Q: What does LDA (VWN) give for MnFePtNi$_5$ [Immm, No. 71]?
A: The net magnetic moment μ is 1.16 μB/atom.

Task: estimate the LDA result for Nb$_5$C$_6$ [P6$_3$/mcm, No. 193].
Answer: average DOS within approximately ±0.4 eV of the Fermi level 0.354 states/eV per atom

Task: estimate the PBEsol result for GeSiO$_4$ [Cmmm, No. 65] (ε_[001] = +1.2%, uniaxial) (remark: without LO-TO splitting).
Answer: top zone-centre optical mode 872 cm^-1

Task: estimate the PBE+D4+U result for Cs$_2$CuAlI$_6$ [Fm$\bar{3}$m, No. 225].
Answer: volume per atom 36.5 Å³ per atom

Q: What does PBE give for InGaAlP$_3$ [P3m1, No. 156]?
A: The lowest Γ-point phonon frequency excluding acoustic modes (imaginary reported as negative) is 59.74 cm^-1.

Task: estimate the PBEsol result for A15 Mo$_3$Pt [Pm$\bar{3}$n, No. 223] (remark: doubtful).
Answer: average DOS within approximately ±0.2 eV of the Fermi level 0.907 states/eV per atom

Q: What does PET-OMat-S (machine-learned potential) give for CaZrSi2 [Amm2] (-1% biaxial strain in the (001) plane)?
A: The E$_{strained}$ − E$_{unstrained}$ is 2.571 meV per atom and the half-trace of the in-plane stress tensor (compression negative) is -2.082 GPa.

Task: estimate the r2SCAN result for Sc3InN4 [I4/mmm].
Answer: relative energy taking the C2/m atomic ordering with 46% unlike-species pairs as zero 7.109 meV per atom

Task: estimate the PBE+D3(BJ) result for BiSb$_3$SeTe$_5$ [Cm, No. 8].
Answer: volume per atom 31.1 Å³ per atom

Task: estimate the PBEsol result for β-tin (under an applied pressure of 3 GPa).
Answer: volume change -4.605 %

Q: What does HSE06 give for Nb$_2$WMoO$_8$ [C2/m, No. 12]?
A: The maximum local spin moment is 1.218 Bohr magnetons.

Task: estimate the PBEsol result for TiCoCuAl [Pmm2].
Answer: formation energy -0.21 eV atom⁻¹

Q: What does PBE give for ZrO2 [P42/nmc] (+4.5% shear strain between [001] and [100])?
A: The average nearest-neighbour interatomic distance is 2.070 Å, the minimum distance from Zr to its nearest neighbors is 2.065 Å and the longest Zr bond length in the first coordination shell is 2.089 Å.

Task: estimate the PBE+D3(BJ) result for In3GaSe4 [P3m1].
Answer: volume per atom 28.2 Å³ per atom

Q: What does PBE give for chalcopyrite magnesium silicon nitride (ε_[110] = -1.5%, uniaxial)?
A: The volume per atom is 10.7 Å³ per atom.

Q: What does HSE06@PBE give for cubic Ba$_2$BiTaO$_6$ [Fm$\bar{3}$m, No. 225] (ε_[001] = +1.5%, uniaxial)?
A: The calculated E$_{gap}$ is 3.83 eV.
As measured, Ba2BiTaO6 (R-3) has a band gap of 3.2 eV (film, 40 nm, optical absorption).

Task: estimate the PBE result for CsRbLi4Cl6 [C2/m] (+1% biaxial strain in the (001) plane).
Answer: electron effective mass m* 0.44 m_e

Task: estimate the PBE result for CFTSe [Fmm2, No. 42] (-2.4% biaxial strain parallel to (100)).
Answer: volume per atom 22.9 Å³ per atom

Q: What does PBE+D3(BJ) give for WSTe [Cm, No. 8] (ε_[100] = -0.8%, uniaxial) (remark: doubtful)?
A: The electron effective mass m* is 0.53 m_e.

Task: estimate the PBE result for Pb2TiTaO6 [Fm-3m] (at 4 GPa).
Answer: average DOS within approximately ±0.2 eV of the Fermi level 0.280 states/eV per atom

Q: What does PBE+D3(BJ) give for TaSnS$_2$Se$_2$ [C2/m, No. 12] (lattice fixed to that of TaPtS$_2$Se$_2$)?
A: The average nearest-neighbour interatomic distance is 2.513 Å and the average nearest-neighbor distance at the 6-coordinate Sn site is 2.631 Å.

Task: estimate the PBE result for HfTiGe$_2$ [Amm2, No. 38] (ε$_{biax}$ = +3% in the (001) plane, all other strains zero) (remark: doubtful).
Answer: average electron speed at the Fermi level 3.706 10⁵ m/s

Task: estimate the TPSS result for NbMo [R$\bar{3}$m, No. 166] (remark: doubtful: it includes the strain energy of another functional's geometry).
Answer: relative energy E$_{rel}$ (reference: P2/m structure) 351.4 meV per atom

Q: What does r2SCAN give for HfZrTi$_2$N$_4$ [Fmmm, No. 69]?
A: The volume per atom is 10.8 Å³ per atom.

Q: What does r2SCAN give for Mn$_3$PtZn$_4$ [Cmmm, No. 65] (in the ferromagnetic phase)?
A: The calculated E$_{gap}$ is 0.00 eV.

Q: What does MACE-MPA-0 (machine-learned potential) give for beta-silicon nitride [P6$_3$/m, No. 176] (initialized in the P63 phase)?
A: The formation energy is -1.17 eV atom⁻¹.
When Si3N4 (P63/m) is measured, the formation enthalpy is -828 kJ/mol, or -1.226 eV/atom (powder, 298.15 K, fluorine combustion calorimetry).

Q: What does PBE give for Nb$_4$WC$_2$N$_3$ [P$\bar{6}$m2, No. 187]?
A: The formation energy is -0.81 eV atom⁻¹.

Q: What does rSCAN give for Ag$_3$Sn [Pm$\bar{3}$m, No. 221]?
A: The average DOS within approximately ±0.2 eV of the Fermi level is 0.277 states/eV per atom and the average electron speed at the Fermi level is 12.36 10⁵ m/s.

Q: What does PBEsol give for ceria (CeO2) [Fm-3m]?
A: The C$_{44}$ is 60.26 GPa, the VRH Poisson's ratio is 0.316, the longitudinal wave velocity of the polycrystalline aggregate is 6.432 km/s, the isotropic aggregate V$_S$ is 3.333 km/s and the Debye temperature from elastic constants is 471.1 K.
In experiments on it, the C44 is 60 GPa (fluorite, single crystal, 298 K), the Poisson's ratio is 0.3 (fluorite), the longitudinal speed of sound is 6.357 km/s (cubic fluorite, ceramic, ultrasonic time of flight in Paris-Edinburgh press), the transverse speed of sound is 3.39 km/s (cubic fluorite, ceramic, ultrasonic time of flight in Paris-Edinburgh press) and the Debye temperature is 455 K (polycrystal, calorimetric, T^3 term of the heat capacity below 10 K).

Task: estimate the PBEsol result for Sc$_2$InAl$_2$N$_5$ [R$\bar{3}$m, No. 166].
Answer: unit-cell edge length a 3.089 Å, unit-cell parameter c 37.55 Å, volumetric mass density 5.277 g/cm3, average nearest-neighbour interatomic distance 2.157 Å, minimum distance from Sc to its nearest neighbors 2.188 Å and longest Sc bond length in the first coordination shell 2.213 Å

Task: estimate the PET-OMAD-S (machine-learned potential) result for Ge$_4$PbC$_3$ [P3m1, No. 156].
Answer: formation energy 0.80 eV atom⁻¹

Task: estimate the PBE result for Ta5N6 [P63/mcm] (-0.5% uniaxial strain along [11-20]).
Answer: volume per atom 11.2 Å³ per atom
Experiment gives unstrained Ta5N6 (P63/mcm) a volume of 10.92 Å³/atom (diffraction).